Simulation summary

With DFT-LDA, we obtain for rhombohedral ordered SnS0.5Se0.5 (space group R-3m, no. 166) (biaxial ε_∥ = -3%, (10-10) plane) an atomic volume of 23.6 Å^3/atom.
Calculations on Cd2SeTe (space group P3m1) (-1.5% biaxial strain in the (0001) plane) with bond-order (force field) yield an atomic volume of 30.1 Å^3/atom.
With AM05, we obtain for tetragonal HfAl2SnO6 (space group P4/mmm, no. 123) (at 2 GPa) an atomic volume of 9.9 Å^3/atom.
With DFT (PBE), we obtain for Ti2TaVSi4 (space group Pmm2) (+1% biaxial strain in the (001) plane) an atomic volume of 14.9 Å^3/atom.
With MACE-MPA-0 (machine-learned potential), we obtain for hexagonal AlInO3 (space group P63/mmc, no. 194) (biaxial ε_∥ = -1%, (0001) plane) an atomic volume of 11.1 Å^3/atom.
Calculations on GeSi9C2 (space group Cm) (-1.5% biaxial strain in the (010) plane) with DFT (PBEsol) yield an atomic volume of 16.1 Å^3/atom.
With rev-vdW-DF2, we obtain for trigonal IrTe2 (space group P-3m1, no. 164) an atomic volume of 24.6 Å^3/atom. As measured, IrTe2 (C2) has a volume of 23.77 Å³/atom (100 K, diffraction).
Calculations on monoclinic NaCO2 (space group P21/c, no. 14) (ε_[010] = -0.5%, uniaxial) with PET-OMAD-S (machine-learned potential) yield an atomic volume of 11.9 Å^3/atom. When unstrained NaCO2 (P21/c) is measured, the volume is 11.92 Å³/atom (295 K, diffraction).